Calculated properties

Experiment gives ScN (Fm-3m) a highest zone-centre phonon of 340.7 cm⁻¹ (film, spectroscopic ellipsometry). With LAK, we obtain for rocksalt ScN (remark: without LO-TO splitting) a maximum zone-center phonon frequency (no LO-TO splitting) of 314 cm-1.

Calculations on Ca₃ZrCAs₂ (space group P-6m2, hexagonal) with MACE-MPA-0 (machine-learned potential) (remark: without LO-TO splitting) yield a maximum zone-center phonon frequency (no LO-TO splitting) of 387 cm-1.